Calculated properties

Calculations on CaCu5-type LaCo5 (P6/mmm) (+2% biaxial strain in the (0001) plane) with DFT (PBEsol) yield a DOS near EF (about ±0.2 eV) of 1.611 states/eV per atom, a degree of spin polarisation around EF of -81.23 %, a largest on-site spin moment of 1.588 μB, an E(ε) − E(0) of 6.330 meV atom⁻¹ and a half-trace of the in-plane stress tensor (compression negative) of 3.090 GPa. Experiment gives unstrained LaCo5 (P6/mmm) an ordered moment of 1.6 μB (for Co, 293 K, time-of-flight neutron powder diffraction).
Calculations on VTeClBr (Imm2, No. 44) with PBE+D3(BJ) yield a DOS near EF (about ±0.2 eV) of 0.542 states/eV per atom, a mean Fermi velocity ⟨vF⟩ of 2.621 10⁵ m/s, a degree of spin polarisation around EF of 83.95 % and a largest on-site spin moment of 1.816 μB.
With CHGNet 0.3.0 (machine-learned potential), we obtain for InBiNi2O6 (R3, No. 146) (remark: without LO-TO splitting) a highest Γ-point phonon frequency of 458 cm⁻¹.
With DFT (PBEsol), we obtain for half-Heusler TiNiGe (F-43m, No. 216) an orientationally averaged effective hole mass (harmonic average) of 0.896 mₑ, a Hill shear modulus of 90.43 GPa, a polycrystalline Young's modulus (Hill) of 228.3 GPa, a second-order elastic constant C11 of 263.9 GPa and a second-order elastic constant C12 of 108.3 GPa.